{"formula": "orthorhombic LaGaOS2", "sg": "Pca21, no. 29", "xc": "r2SCAN shifted to the HSE06 gap", "refractive index at long wavelengths": 2.30, "electronic permittivity": 5.30, "refractive index at 589 nm": 2.39, "birefringence at long wavelengths": 0.121, "birefringence at 589 nm": 0.145, "Abbe number": 20}
{"formula": "monoclinic ordered AgInTe0.5Se1.5", "sg": "C2, no. 5", "xc": "r2SCAN+rVV10 shifted to the HSE06 gap", "refractive index at long wavelengths": 2.83, "electronic permittivity": 8.03, "refractive index at 589 nm": 3.05, "birefringence at long wavelengths": 0.016, "birefringence at 589 nm": 0.092, "onset of direct absorption at 1 per μm [eV]": 1.03}
{"formula": "orthorhombic magnesium molybdate", "sg": "Cmcm, no. 63", "lab value": "MgMoO4 (C2/m): refractive index 1.84 (powder, at 589 nm, greatest principal value, grain immersion in white light)", "xc": "r2SCAN shifted to the HSE06 gap", "refractive index at long wavelengths": 1.95, "electronic permittivity": 3.80, "refractive index at 589 nm": 1.99, "birefringence at long wavelengths": 0.042, "birefringence at 589 nm": 0.042, "Abbe number": 32}
{"formula": "rhombohedral antimony triiodide", "lab value": "refractive index 2.78 (at 589 nm, 298 K), electronic permittivity 4.4 (along c), size of the birefringence 0.46 (single crystal, at 700 nm, 295 K, uniaxial negative)", "xc": "r2SCAN+rVV10 shifted to the HSE06 gap", "refractive index at long wavelengths": 2.80, "electronic permittivity": 7.83, "refractive index at 589 nm": 3.29, "birefringence at long wavelengths": 0.079, "birefringence at 589 nm": 0.200, "onset of direct absorption at 1 per μm [eV]": 2.62}
{"formula": "Cs4Cu3F10", "sg": "C2", "xc": "r2SCAN shifted to the HSE06 gap", "refractive index at long wavelengths": 1.52, "electronic permittivity": 2.32, "refractive index at 589 nm": 1.54, "birefringence at long wavelengths": 0.027, "birefringence at 589 nm": 0.036, "Abbe number": 48}
{"formula": "C2H7AgN6O", "sg": "P21/c", "xc": "r2SCAN+rVV10 shifted to the HSE06 gap", "refractive index at long wavelengths": 1.76, "electronic permittivity": 3.11, "refractive index at 589 nm": 1.80, "birefringence at long wavelengths": 0.223, "birefringence at 589 nm": 0.238, "Abbe number": 35}
{"formula": "monoclinic CaAg(SeO4)2", "sg": "C2/m, no. 12", "xc": "r2SCAN shifted to the HSE06 gap", "refractive index at long wavelengths": 1.87, "electronic permittivity": 3.52, "refractive index at 589 nm": 2.14, "birefringence at long wavelengths": 0.139, "birefringence at 589 nm": 0.344, "onset of direct absorption at 1 per μm [eV]": 2.15}
{"formula": "monoclinic Pb2CuPuO8", "sg": "C2/m, no. 12", "xc": "r2SCAN shifted to the HSE06 gap", "refractive index at long wavelengths": 2.48, "electronic permittivity": 6.16, "refractive index at 589 nm": 2.97, "birefringence at long wavelengths": 0.502, "birefringence at 589 nm": 1.173, "onset of direct absorption at 1 per μm [eV]": 2.19}
{"formula": "monoclinic HgAsBr", "sg": "P21/m, no. 11", "xc": "r2SCAN+rVV10 shifted to the HSE06 gap", "refractive index at long wavelengths": 2.63, "electronic permittivity": 6.91, "refractive index at 589 nm": 2.99, "birefringence at long wavelengths": 0.623, "birefringence at 589 nm": 1.056, "onset of direct absorption at 1 per μm [eV]": 2.02}
{"formula": "orthorhombic SrAlO(BO3)", "sg": "Pccn, no. 56", "xc": "r2SCAN shifted to the HSE06 gap", "refractive index at long wavelengths": 1.58, "electronic permittivity": 2.51, "refractive index at 589 nm": 1.60, "birefringence at long wavelengths": 0.040, "birefringence at 589 nm": 0.041, "Abbe number": 69}
{"formula": "cubic NaCaIrH6", "sg": "F-43m, no. 216", "xc": "r2SCAN shifted to the HSE06 gap with spin–orbit coupling", "refractive index at long wavelengths": 1.94, "electronic permittivity": 3.76, "refractive index at 589 nm": 1.98, "Abbe number": 32, "onset of direct absorption at 1 per μm [eV]": 5.20, "calculated onset above band gap [eV]": 0.69}
{"formula": "rhombohedral yttrium(III) telluride", "sg": "R-3m, no. 166", "xc": "r2SCAN+rVV10 shifted to the HSE06 gap", "refractive index at long wavelengths": 2.85, "electronic permittivity": 8.12, "refractive index at 589 nm": 3.41, "birefringence at long wavelengths": 0.151, "birefringence at 589 nm": 0.183, "onset of direct absorption at 1 per μm [eV]": 2.28}
{"formula": "rhombohedral CsPt2S3", "sg": "R-3m, no. 166", "xc": "r2SCAN+rVV10 shifted to the HSE06 gap", "refractive index at long wavelengths": 2.69, "electronic permittivity": 7.22, "refractive index at 589 nm": 3.10, "birefringence at long wavelengths": 0.541, "birefringence at 589 nm": 0.794, "onset of direct absorption at 1 per μm [eV]": 2.22}
{"formula": "triclinic Ca2U2O7", "sg": "P-1, no. 2", "xc": "r2SCAN+U shifted to the HSE06 gap", "refractive index at long wavelengths": 1.98, "electronic permittivity": 3.91, "refractive index at 589 nm": 2.02, "birefringence at long wavelengths": 0.145, "birefringence at 589 nm": 0.145, "Abbe number": 32}
{"formula": "trigonal Ba3Ga2Ge4O14", "sg": "P321, no. 150", "xc": "r2SCAN shifted to the HSE06 gap", "refractive index at long wavelengths": 1.80, "electronic permittivity": 3.25, "refractive index at 589 nm": 1.83, "birefringence at long wavelengths": 0.014, "birefringence at 589 nm": 0.014, "Abbe number": 47}
{"formula": "monoclinic C32H20Cl4Cu2N2O8", "sg": "C2/m, no. 12", "xc": "r2SCAN+rVV10 shifted to the HSE06 gap", "refractive index at long wavelengths": 1.68, "electronic permittivity": 2.81, "refractive index at 589 nm": 1.70, "birefringence at long wavelengths": 0.100, "birefringence at 589 nm": 0.102, "Abbe number": 37}